Simulation summary

TiNb5Rh6 [Immm, orthorhombic] | r2SCAN meta-GGA | volume 15.6 Å³/atom
Ba2NiAgZn6 [Fm-3m, cubic] | r2SCAN meta-GGA | electric field gradient (EFG) V_zz at barium nuclei 0.00 ×10²¹ V/m² | electric field gradient (EFG) V_zz at nickel nuclei 0.00 ×10²¹ V/m² | electric field gradient (EFG) V_zz at silver nuclei 0.00 ×10²¹ V/m² | electric field gradient (EFG) V_zz at zinc nuclei -10.9 ×10²¹ V/m² | electric field gradient asymmetry η at the zinc nucleus 0.00 | Zn NQCC (absolute value) 32.0 MHz
Sr3Al3Ge2SbO14 [P321, trigonal] | r2SCAN meta-GGA | r2SCAN band gap before spin-orbit correction 4.36 eV
RaSrCuO3 [C2/m, monoclinic] | r²SCAN+U | Cu-projected spin moment magnitude from a calculation with spin-orbit coupling 0.51 μB
Rb3U3VS8 [R-3m, rhombohedral] | r²SCAN+rVV10 | V NQCC (absolute value) 1.90 MHz | highest ν_NQR(V) 0.408 MHz
In2GaBi [P21/m] | r²SCAN+rVV10 | Ga 4p orbital occupancy per atom 2.0 | Bi 6s orbital occupancy per atom 1.8 | mean energy of the filled bismuth 6s states measured from the Fermi level -10.67 eV | Bi 6p orbital occupancy per atom 3.0 | mean energy of the filled bismuth 6p states measured from the Fermi level -2.72 eV
HfHSeI [R3m, rhombohedral] | r²SCAN + SOC | spin-orbit-induced spin splitting in the valence band 130 meV | energy separation of the spin-split conduction bands 130 meV
C7H8MnN4O3 [P-1, triclinic] | r²SCAN+rVV10 | volume 9.3 Å³/atom [measured: volume 9.91 Å³/atom (293 K, diffraction)]